DFT results

## Si2CN4 (Aea2), -1% uniaxial strain along [010]
hybrid DFT (HSE06) results
cell volume per atom: 13 Å3/atom

## Zr$_{4}$Pd$_{5}$In (P4/mmm, #123), -1% uniaxial strain along [110]
DFT (PBEsol) results
cell volume per atom: 18 Å3/atom

## Y$_{3}$NiZn$_{2}$Al$_{3}$ (P$\bar{6}$2m, #189), +2% uniaxial strain along [0001]
DFT (r2SCAN) results
cell volume per atom: 20 Å3/atom

## Ni$_{6}$Cu$_{2}$Zn (Fmmm, #69)
HSE12s results
remark: doubtful: it relaxed to a cell whose proportions differ from the given one's by over 8%
cell volume per atom: 13 Å3/atom

## orthorhombic PbO, at 3 GPa
rev-vdW-DF2 results
cell volume per atom: 18 Å3/atom
experimental value: PbO (Pbcm) at ambient pressure: volume 19.22 Å³/atom (diffraction)

## Sr$_{2}$FeTaO$_{6}$ (P4/mmm, #123), +2% biaxial strain in the (001) plane
DFT (PBEsol) results
cell volume per atom: 13 Å3/atom
experimental value: unstrained Sr2FeTaO6 (P21/c): volume 12.57 Å³/atom (diffraction)

## Cu2GaAlS4 (I-4), -1.5% uniaxial strain along [110]
hybrid DFT (HSE06) results
cell volume per atom: 19 Å3/atom

## ordered WS$_{0.75}$Se$_{1.25}$ (Pm, #6), +1.6% biaxial strain in the (001) plane
r²SCAN+D3(BJ) results
cell volume per atom: 20 Å3/atom

## CoZn$_{6}$Pd (P4/mmm, #123), at 5 GPa
PET-MAD-S 1.6 (machine-learned potential) results
cell volume per atom: 13 Å3/atom

## MgZr$_{2}$ScRu$_{2}$ (P4/mmm, #123)
DFT (r2SCAN) results
cell volume per atom: 19 Å3/atom

## pyrite-type GeN$_{2}$, +0.5% biaxial strain in the (001) plane
DFT (PBEsol) results
cell volume per atom: 9 Å3/atom

## Ni2AuZn (I4/mmm), -0.75% biaxial strain in the (001) plane
r²SCAN-L results
cell volume per atom: 13 Å3/atom

## NbPdSi (Pnma, #62), +1% uniaxial strain along [100]
DFT (r2SCAN) results
cell volume per atom: 15 Å3/atom

## Ni$_{4}$InSn$_{2}$Sb (Pmm2, #25)
r²SCAN+rVV10 results
cell volume per atom: 16 Å3/atom

## B3 BeTe
PET-MAD-S 1.6 (machine-learned potential) results
cell volume per atom: 23 Å3/atom

## Sr$_{2}$Sc$_{2}$O$_{5}$ (P4/mmm, #123)
MS2 results
cell volume per atom: 15 Å3/atom

## Pb$_{4}$CdS$_{2}$Se$_{3}$ (R3m, #160), at 2 GPa
DFT (PBEsol) results
cell volume per atom: 25 Å3/atom

## In$_{3}$Al$_{2}$N$_{2}$P$_{3}$ (R3m, #160), -2% biaxial strain in the (0001) plane
GAM results
cell volume per atom: 19 Å3/atom

## LaInZnTe3 (Cmcm, no. 63)
DFT (r2SCAN) results
cell volume per atom: 34 Å3/atom

## SrPd$_{4}$O$_{8}$ (R$\bar{3}$m, #166), +1.5% biaxial strain in the (0001) plane
PET-MAD-S 1.6 (machine-learned potential) results
cell volume per atom: 15 Å3/atom

## Nb$_{4}$Ru$_{5}$Cu (C2/m, #12)
r²SCAN+rVV10 results
cell volume per atom: 15 Å3/atom

## Mg$_{2}$GdPt$_{9}$ (R$\bar{3}$m, #166)
MS-B86bl results
cell volume per atom: 17 Å3/atom

## Y3PdNiCuSi3 (P-6), -1.2% biaxial strain in the (0001) plane
DFT (r2SCAN) results
cell volume per atom: 17 Å3/atom

## Nb$_{4}$GaC$_{2}$P (P$\bar{6}$m2, #187), at 4.5 GPa
MACE-MPA-0 (machine-learned potential) results
cell volume per atom: 14 Å3/atom

## Ag$_{3}$AsS$_{4}$ (Pmn2$_{1}$, #31), +1% biaxial strain in the (100) plane
hybrid DFT (HSE06) results
cell volume per atom: 23 Å3/atom
experimental value: unstrained Ag3AsS4 (Pmn21): volume 22.33 Å³/atom (diffraction)

## As$_{2}$SeTe$_{2}$ (R$\bar{3}$m, #166)
r²SCAN+rVV10 results
cell volume per atom: 27 Å3/atom

## Ba$_{2}$Cu$_{2}$HfS$_{5}$ (C2/m, #12)
DFT (r2SCAN) results
cell volume per atom: 22 Å3/atom

## LiO (Fm$\bar{3}$m, #225)
SevenNet-l3i5 (machine-learned potential) results
cell volume per atom: 8 Å3/atom
experimental value: LiO (P63/mmc): volume 8.37 Å³/atom (diffraction)

## YPd$_{5}$Se (P4/mmm, #123)
BEEF-vdW results
cell volume per atom: 18 Å3/atom

## MgNbCo$_{2}$ (Fm$\bar{3}$m, #225)
PET-OMat-S (machine-learned potential) results
cell volume per atom: 14 Å3/atom

## AgAlSeSO$_{8}$ (Cm, #8)
MACE-MPA-0+D3(BJ) (machine-learned potential) results
cell volume per atom: 13 Å3/atom

## AgIn$_{5}$ (Cmmm, #65), -1.6% biaxial strain in the (100) plane
DFT (PBEsol) results
cell volume per atom: 23 Å3/atom